Within DFT (r2SCAN), SrWF6 (space group R-3m) is found to have a volume of 14 Å³ per atom.
Sc4Ag2InAl (space group R-3m) was studied in BEEF-vdW, where its energy of formation equals -0.3 eV per atom.
Within DFT-PBEsol, MoRu2Co (space group Pmm2) is found to have an energy of formation of 0.0 eV per atom.
Within DFT (r2SCAN), ZrTiNi2Si2 (space group P-4m2) (at the lattice parameters of ZrTiPt2Si2) (remark: doubtful) is found to have a mean electron mass of 0.86 electron masses.
Within optB88-vdW, KHBr2 (space group I4/mcm) (shear strain of +3% between the [001] and [100] directions) is found to have a mean electron mass of 0.34 electron masses.
As measured, SrCu2O2 (I41/amd) has an optical gap of 3.3 eV (tetragonal, direct, approximate). SrCu2O2 (space group I4_1/amd) was studied in GLLB-SC, where its calculated band gap equals 3.4 eV.
Within rVV10, VMo2Se6 (space group P-31m) is found to have an energy of formation of -0.5 eV per atom.
Within PET-OMat-S (machine-learned potential), Pb3HgSe2Te2 (space group Amm2) is found to have a shear modulus (Hill average) of 14.50 GPa, a Young's modulus (Hill average) of 37.30 GPa, a Poisson's ratio (Hill average) of 0.286, a longitudinal speed of sound in a polycrystal of 2.506 km/s, a transverse speed of sound in a polycrystal of 1.372 km/s and an elastic Debye temperature of 141.6 K.
As measured, SrO (Fm-3m) has a Poisson's ratio of 0.235 (isotropic average of measured elastic constants) and a longitudinal speed of sound of 5.761 km/s (240 K, Hill average of single-crystal elastic constants). SrO (space group P6_3/mmc) was studied in DFT (r2SCAN) (remark: doubtful), where its Poisson's ratio (Hill average) equals 0.346 and its longitudinal speed of sound in a polycrystal equals 5.107 km/s.
Ta2VO6 (space group P4_2/mnm) was studied in DFT (r2SCAN) (remark: not the ground state), where its onset of strong absorption (10 per μm) equals 1.090 eV, its reflectance at 589 nm equals 13.60 %, its refractive index at 589 nm equals 1.801 and its refractive index at 193 nm equals 2.204.
IrCuZn6 (space group Pmm2) was studied in r²SCAN+rVV10, where its volume equals 13 Å³ per atom.
YMnCuSb2 (space group I-4m2) was studied in DFT-PBEsol (remark: not the ground state), where its calculated band gap equals 0.0 eV.